{"formula": "Rb3CoO2", "sg": "Pnma", "xc": "DFT-HSE06", "theoretical least direct gap [eV]": 2.75}
{"formula": "MgHg3O4", "sg": "P-1", "xc": "r2SCAN+rVV10", "volume [Å³ per atom]": 14.9}
{"formula": "NbFe4Si2", "sg": "P42/mnm", "xc": "DFT-r2SCAN", "formation energy [eV per atom]": -0.25}
{"formula": "SiSe3", "sg": "P21/c", "xc": "r2SCAN+rVV10", "formation energy [eV per atom]": -0.34}
{"formula": "Au2O3Se3S", "sg": "P21/m", "xc": "r2SCAN+rVV10", "volume [Å³ per atom]": 18.9}
{"formula": "NiPd2Zn", "sg": "P4/mmm", "xc": "r2SCAN+DMFT at 600 K with a fixed double counting", "magnetic ions' share of the states at the poorer edge of the gap by DMFT, taken as 0 if there is no gap or a wide band sets it [%]": 0.00}
{"formula": "NaSrSb", "sg": "Pnma", "xc": "r2SCAN+rVV10", "formation energy [eV per atom]": -1.02}
{"formula": "Sc4B3Bi", "sg": "Cm", "xc": "DFT-r2SCAN", "formation energy [eV per atom]": -0.61}
{"formula": "Mn7C", "sg": "P4/mmm", "xc": "DFT-r2SCAN", "remark": "the magnetic order is undecided", "net magnetic moment [μB per atom]": 0.00}
{"formula": "CsMnBr3", "sg": "P63/mmc", "xc": "r2SCAN+U+rVV10", "volume [Å³ per atom]": 32.1, "expt.": "volume 32.76 Å³/atom (diffraction)"}
{"formula": "Ca2MoO4", "sg": "Pbca", "case": "u: 2.7, j: 0.26, bands: r2scan, kelvin: 600", "xc": "r2SCAN+DMFT on the frontier bands at 600 K with U = 2.7 eV and J = 0.26 eV", "instantaneous local moment along one axis by DMFT on the frontier bands [μB]": 1.94}
{"formula": "Cr2WSe5", "sg": "P312", "xc": "r2SCAN+rVV10", "remark": "the magnetic order is undecided", "largest atomic moment [μB]": 3.10, "magnetisation [T]": 0.41, "size of the spin polarisation at Fermi level [%]": 77, "lead of parallel spins over the best other order [meV per magnetic atom]": 0.0}